Computed values

1. Al2CuNi [P4/mmm, no. 123]: EAM (force field) (remark: doubtful: it relaxed to a cell whose proportions differ from the given one's by over 8%; without LO-TO splitting) highest zone-center phonon 288 cm-1
2. Ga4Ni [I4/mmm, no. 139]: r2SCAN (remark: without LO-TO splitting) highest zone-center phonon 244 cm-1
3. antifluorite Li2Te [Fm-3m, no. 225]: PET-MAD-S 1.6 (machine-learned potential) (remark: without LO-TO splitting) highest zone-center phonon 291 cm-1
4. wurtzite GaN [P63mc], +3% biaxial strain in the (11-20) plane: PBE (remark: without LO-TO splitting) highest zone-center phonon 612 cm-1 [experiment: unstrained GaN (P63mc): highest zone-centre phonon 692 cm⁻¹ (300 K, inelastic x-ray scattering)]
5. ordered Si0.5Ge0.5 [Pmma, no. 51]: GFN1-xTB (tight binding) (remark: without LO-TO splitting) highest zone-center phonon 433 cm-1 [experiment: Si0.5Ge0.5 (diamond-type random alloy, Fd-3m): highest zone-centre phonon 490 cm⁻¹ (film, 300 K, Raman scattering)]
6. ordered In0.25Ga0.25Al0.5P [P3m1, no. 156]: PBEsol (remark: without LO-TO splitting) highest zone-center phonon 452 cm-1
7. CaTi2SnO6 [P4/mmm]: PBEsol (remark: without LO-TO splitting) highest zone-center phonon 814 cm-1
8. Pd8PI [P-4, no. 81]: PET-MAD-S 1.6 (machine-learned potential) (remark: without LO-TO splitting) highest zone-center phonon 321 cm-1
9. ordered Hf0.5Ti0.5O2 [I-4m2, no. 119]: RPBE (remark: without LO-TO splitting) highest zone-center phonon 642 cm-1
10. NbTiS4 [Cmmm, no. 65]: PBEsol (remark: without LO-TO splitting) highest zone-center phonon 418 cm-1
11. Sn3STe2 [P-3m1], +2% uniaxial strain along [0001]: SevenNet-0 (machine-learned potential) (remark: without LO-TO splitting) highest zone-center phonon 184 cm-1
12. Al6Ni3Rh2Pt [Pmm2, no. 25]: SevenNet-0 (machine-learned potential) (remark: doubtful: it relaxed to a cell whose proportions differ from the given one's by over 8%; without LO-TO splitting) highest zone-center phonon 375 cm-1
13. GeSi5 [P3m1, no. 156], 3 GPa: GFN1-xTB (tight binding) (remark: without LO-TO splitting) highest zone-center phonon 469 cm-1
14. AlFeLa2O6 [P4/mmm, no. 123]: PET-OMat-S (machine-learned potential) (remark: without LO-TO splitting) highest zone-center phonon 680 cm-1
15. Al2YTiO6 [P4/mmm, no. 123]: MACE-MPA-0 (machine-learned potential) (remark: without LO-TO splitting) highest zone-center phonon 854 cm-1
16. HfCd2GeO6 [R3, no. 146]: PET-OMat-S (machine-learned potential) (remark: without LO-TO splitting) highest zone-center phonon 739 cm-1